Crystal; Space group; System; Functional; Result; lab value
B31 nickel monosilicide(001) surface; -; 5.5-Å-thick slab; AM05; density of states N(E) averaged over approximately E_F ± 0.2 eV 0.578 states/eV per atom; -
PtGa; -; film with its surfaces parallel to the (001) planes, thickness ≈ 8 Å, Al substituted for the outermost Pt; r2SCAN; density of states N(E) averaged over approximately E_F ± 0.2 eV 0.228 states/eV per atom; -
rock-salt titanium(III) nitride(001) surface; -; 10.6-Å-thick slab; PBEsol; density of states N(E) averaged over approximately E_F ± 0.2 eV 0.428 states/eV per atom; -
VCl3; R-3; sheet, 1 layer; PBE+D3(BJ); "density of states N(E) averaged over approximately E_F ± 0.2 eV 0.981 states/eV per atom; spin polarization near E_F 100 %; largest single-site spin moment (m_max) 1.849 μ_B"; -
CaCo2As2; I4/mmm; -; r2SCAN; "density of states N(E) averaged over approximately E_F ± 0.2 eV 0.464 states/eV per atom; spin polarization near E_F 14.59 %; largest single-site spin moment (m_max) 0.815 μ_B"; ordered moment 0.37 μB (for Co, 10 K, saturation magnetisation)
CoNiSi2(001) surface; P2_1, monoclinic; 8.9-Å-thick slab; vdW-DF2; density of states N(E) averaged over approximately E_F ± 0.2 eV 0.492 states/eV per atom; -
PdNi(11-20) surface; R-3m, rhombohedral; 6.7-Å-thick slab; PBE; "density of states N(E) averaged over approximately E_F ± 0.2 eV 1.644 states/eV per atom; spin polarization near E_F -76.48 %; largest single-site spin moment (m_max) 0.885 μ_B"; -
NiFe(100) surface; Pmmn, orthorhombic; 3.8-Å-thick slab; PBEsol; "density of states N(E) averaged over approximately E_F ± 0.2 eV 1.095 states/eV per atom; spin polarization near E_F -70.47 %; largest single-site spin moment (m_max) 2.921 μ_B"; -
MoGeSi; Fdd2; (010) surface, 6.6 Å film; r2SCAN+rVV10; density of states N(E) averaged over approximately E_F ± 0.2 eV 0.527 states/eV per atom; -
CoPd3; Pm-3m; (111) surface, 4.5 Å film; AM05; "density of states N(E) averaged over approximately E_F ± 0.2 eV 1.619 states/eV per atom; spin polarization near E_F -76.49 %; largest single-site spin moment (m_max) 2.175 μ_B"; -
ordered Hf0.5Zr0.5; -; film with its surfaces parallel to the (11-20) planes, thickness ≈ 8 Å, Al substituted for the outermost Hf; r2SCAN; density of states N(E) averaged over approximately E_F ± 0.2 eV 1.121 states/eV per atom; -
ZrCuInBi; P4/nmm; -; optB88-vdW; density of states N(E) averaged over approximately E_F ± 0.2 eV 0.448 states/eV per atom; -